DFT results

DFT (PBEsol) predicts that ordered Mg0.25Cd0.75S0.25Se0.75 (R3m, No. 160) has a lowest zone-center optical phonon frequency (negative if imaginary) of 28.56 cm-1.
PW91 predicts that the (110) surface of Mo (Im-3m) (11.2 Å film) has a WF of 4.53 eV. In the lab, the (110) surface of Mo (Im-3m) shows a work function of 4.95 eV ((110) face).
DFT-LDA predicts that a gold-for-mercury substitution (next to 3 Se and 1 Te) in ordered HgSe0.5Te0.5 (P3m1, No. 156) (site fraction 1/18) (remark: doubtful: it includes the strain energy of another functional's geometry) has a ΔE_sub of 0.74 eV.
DFT (PBE) predicts that the tetragonal molybdenum monoboride (110) surface (film thickness 6.6 Å) has a γ_surf of 2.62 J/m2.
DFT (PBE) predicts that a (001)-oriented surface of dinickel germanide (Ni2Ge) (Pnma, No. 62) (film thickness 14.6 Å) has a mean nearest-neighbour distance of 2.392 Å, a film thickness measured between the outermost atomic centers of 13.30 Å and a minimum atomic pair distance r_min of 2.257 Å.
optB88-vdW predicts that a (11-20)-oriented surface of lead tin selenide (PbSnSe2) (R-3m, No. 166) (film thickness 6.5 Å) has a γ_surf of 0.63 J/m2.
HSE06 hybrid DFT gives a (111)-oriented surface of ceria (ceric oxide) (Fm-3m, No. 225) (film thickness 9.3 Å) a theoretical minimum vertical band gap of 3.669 eV. Measurements on bulk CeO2 (cubic fluorite, Fm-3m) find a smallest direct gap of 3.27 eV (powder, UV-vis absorption).
rSCAN gives a free-standing 2D crystal of AlB3N4 an electron affinity of 1.27 eV.
DFT (PBEsol) predicts that the (100) surface of HfNi2Si2 (I4/mmm) (5.6 Å film) has a density of states within about 0.2 eV of the Fermi energy of 0.755 states/eV per atom.
DFT (PBE) predicts that an aluminum-for-gallium substitution in intermetallic Sr2In2GaPb (P3m1, No. 156) (site fraction 1/4) has a density of states within about 0.4 eV of the Fermi energy of 0.461 states/eV per atom.
HSE06@PBE gives the ordered Al0.5Ga0.5P0.5As0.5 (010) surface (Pmc2_1, No. 26) (film thickness 20.4 Å) a theoretical VBM–CBM gap of 1.69 eV.
DFT (PBEsol) gives a (010)-oriented surface of hafnium zirconium titanium nitride (HfZrTiN3) (Imm2, No. 44) (film thickness 4.4 Å) a density of states within about 0.2 eV of the Fermi energy of 0.490 states/eV per atom.
DFT (PBE) predicts that gallium aluminum nitride (Ga2AlN3) (P3m1, No. 156) has an a of 3.188 Å and a c-axis lattice parameter of 15.52 Å.
r2SCAN meta-GGA gives a (100)-oriented surface of yttrium scandium indium nitride (YSc2In2N5) (C2/m, No. 12) (film thickness 9.4 Å) a γ_surf of 2.40 J/m2.
DFT-LDA gives PdNi7Ge4Si4 (Pm, No. 6) a density of states within about 0.4 eV of the Fermi energy of 0.310 states/eV per atom.
PET-OMat-S (machine-learned potential) gives the ordered FeNiAs0.5P0.5 (11-20) surface (R-3m, No. 166) (film thickness 7.4 Å) a γ_surf of 1.30 J/m2.
DFT (PBEsol) predicts that a chlorine-for-oxygen substitution (next to 1 Ta and 2 V) in tantalum vanadium oxide (TaVO4) (Cmmm, No. 65) (doped with 25% chlorine) has an a of 7.720 Å, a length of lattice vector b of 6.602 Å, a c-axis lattice parameter of 3.046 Å, a ⟨d⟩ from the doped site to its 3 NNs of 2.474 Å and a relative change in volume per atom of 19.03 %.
DFT (PBE) gives a chlorine-for-oxygen substitution (next to 2 Ta) in barium scandium tantalum oxide (Ba2ScTaO6) (Amm2, No. 38) (site fraction 1/18) a ΔE_sub of 3.32 eV.
PET-OMAD-S (machine-learned potential) predicts that the ordered Hf0.5Ti0.5Si2 (010) surface (Amm2, No. 38) (film thickness 7.2 Å) has a γ_surf of 2.03 J/m2.
PET-OMat-S (machine-learned potential) predicts that GST225 (Ge2Sb2Te5) (Cm, No. 8) has an E_f of -0.08 eV atom⁻¹. Experimentally, Ge2Sb2Te5 (layered tetradymite-like, P-3m1) has a formation enthalpy of -96.16 kJ/mol (298 K, silver-saturated, extrapolated from 455-505 K, EMF of galvanic cells).
PET-OMAD-S (machine-learned potential) predicts that calcium zinc germanide (CaZn2Ge2) (P4/nmm, No. 129) (remark: without LO-TO splitting) has a highest Γ-point phonon frequency of 260 cm-1.
BLYP predicts that a neutral iron vacancy in sodium ferrite (NaFeO2) (C2/m, No. 12) (periodic cell with 32 atoms) (remark: doubtful: the moment doesn't fit the electron count, so bands are partly filled on this k-mesh) has a cell spin magnetic moment of 9.106 Bohr magnetons and a largest local spin magnetic moment μ_spin of 3.482 Bohr magnetons.
EAM (force field) predicts that the (11-20) surface of CoAgCu2 (P-6m2) (7.8 Å film) has a γ_surf of 1.41 J/m2.
optB88-vdW predicts that molybdenum diarsenide (MoAs2) (C2/m, No. 12) (remark: doubtful: it includes the strain energy of another functional's geometry) has an E_f of -0.18 eV atom⁻¹.
PBE+D3(BJ) gives a sheet of MoReS4 (C2/m) (2 layers) a density of states within about 0.2 eV of the Fermi energy of 0.455 states/eV per atom.
r2SCAN meta-GGA gives a neutral ruthenium vacancy in yttrium ruthenium boride (YRu3B2) (P6/mmm, No. 191) (36-atom supercell, elemental reference states) (remark: doubtful: it includes the strain energy of another functional's geometry) a formation enthalpy of 2.38 eV.
DFT (PBE) predicts that In2AsSb (P3m1) has a volume per atom of 33.1 A^3/atom.
PBE+D3 predicts that a free-standing 2D crystal of 3R-indium(II) selenide (1L) has an electron affinity of 4.38 eV. Experimentally, InSe (layered, R3m) has an electron affinity of 4.45 eV (few layers).
DFT-LDA predicts that a free-standing 2D crystal of 1T-hafnium(IV) selenide (N = 4 layers) has a cleaving energy of 0.24 J/m2.
DFT (PBE) predicts that a neutral zinc vacancy in zinc manganese selenide (ZnMn2Se4) (I4_1/amd, No. 141) (28-atom supercell, elemental reference states) has a formation enthalpy of 0.90 eV.
LDA+U gives CsCuO2 (Cmcm) a theoretical gap between the highest occupied and lowest unoccupied levels of 1.381 eV.
HSE06@PBE predicts that the Li2GeWO6 (11-20) surface (R-3, No. 148) (film thickness 7.6 Å) has an electron affinity of 4.91 eV.